C10H8Br2Cl2N2Pd [P-1, triclinic], at a pressure of 0.5 GPa by r2SCAN+D3(BJ) → mean atomic volume 13.2 Å³/atom; vs observed: C10H8Br2Cl2N2Pd (P-1) at ambient pressure: volume = 14.00 Å³/atom (150 K, diffraction)
titanium niobium silicide (Ti3NbSi2) [Fmm2, orthorhombic] by DFT (r2SCAN) → mean atomic volume 15.6 Å³/atom
In3Ga3N3PAs2 [P1], at 4.5 GPa by DFT (r2SCAN) → mean atomic volume 17.8 Å³/atom
Ti2Co4GaAl intermetallic [P4/mmm, tetragonal], P4/mmm atomic arrangement with 67% mixed pairs by DFT (PBEsol) → mean atomic volume 11.9 Å³/atom